{"compound": "cubic Co2Ta", "space_group": "#227", "method": "AM05", "remark": "doubtful: the smearing may have much effect on the result", "net spin moment [μB per atom]": 0.00}
{"compound": "monoclinic ordered Ba0.75Sr0.25CaSi", "space_group": "#6", "method": "r2SCAN", "conduction-band effective mass [mₑ]": 0.28}
{"compound": "CrSCl", "system": "2D sheet", "method": "rVV10", "maximum local spin moment [μB]": 2.825}
{"compound": "cubic perovskite NbBaO3", "method": "r2SCAN", "V/N [Å³/atom]": 13.8, "expt.": "volume = 13.18 Å³/atom (diffraction)"}
{"compound": "orthorhombic FeMnTa", "space_group": "#74", "method": "PET-OMat-S (machine-learned potential)", "V/N [Å³/atom]": 13.0}
{"compound": "orthorhombic ordered Zr0.5Ti0.5Ge2", "space_group": "#22", "system": "superlattice with a 1 + 1 repeat", "method": "r2SCAN", "density of states within about 0.4 eV of the Fermi energy [states/eV per atom]": 0.346}
{"compound": "tetragonal ZnAuPd2", "space_group": "#123", "method": "PBEsol", "density of states within about 0.4 eV of the Fermi energy [states/eV per atom]": 0.571, "arithmetic mean of the Voigt and Reuss shear moduli [GPa]": 39.95, "isotropic Young's modulus in the Voigt–Reuss–Hill (VRH) scheme [GPa]": 111.3, "c11 [GPa]": 222.0, "c12 [GPa]": 122.9, "c13 [GPa]": 173.8}
{"compound": "tetragonal AgFeY2", "space_group": "#123", "method": "LDA", "density of states within about 0.4 eV of the Fermi energy [states/eV per atom]": 0.756, "maximum local spin moment [μB]": 0.000}
{"compound": "monoclinic Y2SeSF2", "space_group": "#13", "system": "superlattice with a 2 + 2 repeat", "method": "PBEsol", "formation energy [eV/atom]": -2.91}
{"compound": "orthorhombic AuCdTi4", "space_group": "#59", "system": "superlattice with a 2 + 2 repeat", "method": "r2SCAN", "density of states within about 0.4 eV of the Fermi energy [states/eV per atom]": 0.888}
{"compound": "Ti4CrMoCo2", "space_group": "P4/mmm", "system": "1 + 1 superlattice", "method": "LDA", "density of states within about 0.4 eV of the Fermi energy [states/eV per atom]": 0.990, "maximum local spin moment [μB]": 0.000}
{"compound": "tetragonal AgCuTh2As2O2", "space_group": "#115", "method": "r2SCAN", "density of states within about 0.4 eV of the Fermi energy [states/eV per atom]": 0.029}